First-principles data

Formula & Symmetry & Functional & Theoretical E$_{gap}$ [eV] & measured \\
\hline
Zn$_{2}$SeO$_{3}$Cl$_{2}$ & P2$_{1}$/c & hybrid DFT (HSE06) & 5.7 & - \\
SnSb$_{2}$Te$_{4}$ & R-3m & hybrid DFT (HSE06) & 0.6 & - \\
Lu2Te3 & Fddd & hybrid DFT (HSE06) & 1.1 & - \\
SnHgTl$_{2}$Se$_{4}$ & I-42m & hybrid DFT (HSE06) & 1.1 & band gap 1.26 eV \\
Cd$_{2}$B$_{5}$O$_{9}$At·H$_{2}$O & P1 & hybrid DFT (HSE06) & 3.7 & - \\
NaICl4 & P4/mcc & hybrid DFT (HSE06) & 2.6 & - \\
AgTeO2(NO3) & Pbcn & G0W0 with spin-orbit coupling & 3.9 & - \\
ScTi3CN3 & Pm-3m & DFT (r2SCAN) & 0.0 & - \\
Ga$_{3}$Ir$_{2}$OsTi$_{3}$ & P-62m & DFT (r2SCAN) & 0.0 & - \\
Pb$_{6}$MoO$_{12}$B$_{2}$ & Cmcm & hybrid DFT (HSE06) & 3.0 & - \\
RbInC$_{2}$O$_{6}$ & R-3 & hybrid DFT (HSE06) & 5.3 & - \\
LuSc5Rh4 & P4/mmm & DFT-PBEsol & 0.0 & - \\
Nb5Sb2Te2 & C2/m & r²SCAN+rVV10 & 0.0 & - \\
Cs$_{2}$Te$_{2}$Br & I4/mmm & DFT-PBEsol & 0.0 & - \\
In$_{3}$Li$_{2}$ & P4/mmm & DFT (r2SCAN) & 0.0 & - \\
BeSiN2 & Pmc21 & hybrid DFT (HSE06) & 6.4 & - \\